rock-salt ClNa [Fm$\bar{3}$m, #225] | PBEsol | average volume per atom 22.2 Å3/atom; vs lab value: volume 22.19 Å³/atom (diffraction)
MoS$_3$Se$_3$W$_2$ [Cm, #8], +0.75% (001) biaxial strain | GFN1-xTB (tight binding) | average volume per atom 18.3 Å3/atom
AsMgNa [P4/nmm, #129] | r2SCAN+rVV10 | average volume per atom 22.6 Å3/atom; vs lab value: volume 23.26 Å³/atom (diffraction)
HfO$_8$Ti$_2$Zr [I$\bar{4}$, #82], +0.5% (001) biaxial strain | MACE-MPA-0 (machine-learned potential) | average volume per atom 11.1 Å3/atom
Al$_2$GaInN$_4$ [Cm, #8], -0.8% (001) biaxial strain | PET-OMAD-S+D3(BJ) (machine-learned potential) | average volume per atom 11.6 Å3/atom
AlInP$_2$ [P$\bar{4}$m2, #115], -1% [001] uniaxial strain | SevenNet-0 (machine-learned potential) | average volume per atom 23.4 Å3/atom
Cs$_2$NaO$_4$V [P2$_1$/m, #11] | PBE+U | average volume per atom 20.5 Å3/atom; vs lab value: volume 20.14 Å³/atom (diffraction)
HfMo$_4$Zr [F$\bar{4}$3m, #216], 10 GPa | PBEsol | average volume per atom 16.9 Å3/atom
AgCu$_7$O$_4$ [P2/m, #10], -0.75% (010) biaxial strain | PET-OMAD-S (machine-learned potential) | average volume per atom 13.0 Å3/atom
MoO$_6$W [P4/mmm, #123], P4/mmm ordering, 67% unlike pairs | PET-MAD-S 1.6 (machine-learned potential) | average volume per atom 13.6 Å3/atom
SnGeCS [R3m], at 16 GPa | PBE | average volume per atom 16.6 Å3/atom
SSe$_2$Sn$_3$ [I4/mmm, #139] | optB88-vdW | average volume per atom 27.7 Å3/atom